Re1 S4 Se4 V3 [P3m1], pressure: 4 GPa / PBE+D3(BJ) / lattice constant a 3.158 Å / lattice constant c 23.05 Å / density 6.532 g/cm³ / mean distance to the nearest neighbour 2.390 Å / mean distance from the V site to its 6 nearest neighbours 2.387 Å
F2 H2 La1 Li1 [R3m] / optB88-vdW (remark: doubtful) / hole mass (harmonic mean over directions) 0.466 m_e
Al1 N3 Sc1 Y1 [C2/m], +1.2% axial strain in the [001] direction / DFT-PBE / volume 11.7 Å³/atom
CaGa2Se4 [I-4] / DFT-r2SCAN / mean electron mass 0.28 m_e
Mo3InTe3 [P63/m], -1% uniaxial strain along [11-20] / DFT-PBE / lattice constant c 4.608 Å / density 7.083 g/cm³ / mean distance to the nearest neighbour 2.863 Å / shortest distance from Mo to its first shell of neighbours 2.652 Å / longest distance from Mo to its first shell of neighbours 2.889 Å / mean transverse strain 0.228 %; vs measured: unstrained Mo3InTe3 (P63/m): c = 4.581 Å
O2 Sn1 Zn1 [P4mm] / DFT-r2SCAN (remark: doubtful) / hole mass (harmonic mean over directions) 1.091 m_e
As1 Bi1 Mg3 [Cmme], pressure: 2 GPa / DFT-PBE / longest distance from Bi to its first shell of neighbours 3.066 Å / change in volume -4.929 %
Cl1 H1 [I4mm] / rev-vdW-DF2 / volume 19.3 Å³/atom; vs measured: Cl1 H1 (Cmc21): volume 19.77 Å³/atom (diffraction)
HfTaC2 [P2/m] / PBE+rVV10L / density of states within about 0.4 eV of the Fermi level 0.258 states/eV per atom
Ti2ZrS3Se3 [P3m1], +1.5% uniaxial strain along [1-100] / DFT (LDA) / volume 19.9 Å³/atom
TaMoCo6 [P4/mmm] / DFT-PBE / density of states within about 0.2 eV of the Fermi level 0.981 states/eV per atom
Al4 Ba1 [I4/mmm], +3% equibiaxial strain in (001) / DFT-PBE / lowest optical phonon at the zone centre (negative if imaginary) 71.46 cm⁻¹
Al1 In2 P3 [P3m1], -0.8% axial strain in the [0001] direction / DFT-PBE / mean electron mass 0.10 m_e
As2 Ga1 In2 N1 [Imm2] / SevenNet-0 (machine-learned potential) (remark: without LO-TO splitting) / top optical phonon 382 cm-1
C4 Mg1 Nb1 Os2 [P4mm] / DFT (LDA) (remark: doubtful: it includes the strain energy of another functional's geometry) / energy of formation 0.53 eV/atom
LiLa3MnO7 [P21/m] / PBE+U / largest spin moment on one atom 2.990 μB